Q: What does PBEsol0 give for ordered Sn0.5Ge0.5S0.25Se0.75 (space group #6) (at 4 GPa)?
A: The theoretical E_g (direct) is 1.852 eV.

Q: What does DFT (LDA) give for AgCl2Na (space group #123)?
A: The theoretical E_g (direct) is 3.161 eV.

Task: estimate the HSE06@PBE result for Ga2AlP3 (space group Cc) (+2.25% uniaxial strain along [001], other dimensions held).
Answer: theoretical E_g (direct) 2.739 eV

Q: What does hybrid DFT (HSE06) give for ordered PbZnS1.5Se0.5 (space group #156)?
A: The theoretical E_g (direct) is 1.825 eV.

Task: estimate the DFT (LDA) result for ordered Na0.5Li0.5Ge (space group #15).
Answer: theoretical E_g (direct) 0.618 eV

Task: estimate the hybrid DFT (HSE06) result for In2GaSb3 (space group Imm2) (+1.2% uniaxial strain along [100]).
Answer: theoretical E_g (direct) 0.398 eV

Q: What does HSE06@PBE give for Al4GaInN6 (space group #8) (under uniaxial strain of -2.25% in the [010] direction)?
A: The theoretical E_g (direct) is 3.551 eV.

Task: estimate the PBE0 result for ordered Sc0.25Ga0.25Al0.5N (space group #111) (shear strain of +2.25% between the [001] and [100] directions).
Answer: theoretical E_g (direct) 5.378 eV

Task: estimate the HSE06@PBE result for Cd2HgS3 (space group Imm2) (-0.75% biaxial strain in the (001) plane).
Answer: theoretical E_g (direct) 1.446 eV

Q: What does PBE0 give for Li2OSeZn (space group #123)?
A: The theoretical E_g (direct) is 2.098 eV.

Task: estimate the rev-vdW-DF2 result for PbTe (space group #63).
Answer: theoretical E_g (direct) 0.950 eV
In the lab, PbTe (rocksalt, Fm-3m) shows a smallest direct gap of 0.32 eV (300 K, direct).

Q: What does GLLB-SC give for BeZnS2 (space group P3m1) (+3% biaxial strain in the (0001) plane, other dimensions held)?
A: The theoretical E_g (direct) is 4.676 eV.

Q: What does HSE06@PBE give for Si5GeN8 (space group Pm)?
A: The theoretical E_g (direct) is 5.786 eV.

Task: estimate the HSE06@PBE result for Bi2O3 (space group #114).
Answer: theoretical E_g (direct) 2.489 eV
In experiments on it, the band gap is 2.58 eV (β, tetragonal).

Task: estimate the HSE06@PBE result for C2GaNb (space group #186).
Answer: theoretical E_g (direct) 1.761 eV

Task: estimate the DFT (PBE) result for tetragonal O3W (space group #130).
Answer: theoretical E_g (direct) 0.782 eV
As measured, O3W (P21/c) has a smallest direct gap of 3.5 eV (direct optical gap, photoelectrochemical).

Task: estimate the DFT (LDA) result for ferroelectric orthorhombic HfO2.
Answer: theoretical E_g (direct) 4.510 eV
Experiment gives HfO2 (phase not stated) a smallest direct gap of 5.9 eV.

Q: What does WC give for SSeW (space group #164) (under uniaxial strain of +2.4% in the [1-100] direction)?
A: The theoretical E_g (direct) is 1.579 eV.
In the lab, SSeW (alloy, P63/mmc) shows an optical gap of 1.77 eV (1 layer, micro-photoluminescence peak).

Task: estimate the HSE06@PBE result for LiZnP (space group F-43m) (+1% uniaxial strain along [001]).
Answer: theoretical E_g (direct) 2.617 eV

Task: estimate the DFT (PBEsol) result for SiGe (space group Imm2).
Answer: theoretical E_g (direct) 0.357 eV

Q: What does GLLB-SC give for CdF8Sr3 (space group #221)?
A: The theoretical E_g (direct) is 8.929 eV.

Q: What does hybrid DFT (HSE06) give for InAlO3 (space group R3c)?
A: The theoretical E_g (direct) is 3.869 eV.

Q: What does DFT (PBE) give for RbAlO2 (space group Pna21)?
A: The theoretical E_g (direct) is 3.740 eV.

Task: estimate the DFT (LDA) result for GaN2Y (space group #8) (keeping the InGaN2 lattice).
Answer: theoretical E_g (direct) 2.181 eV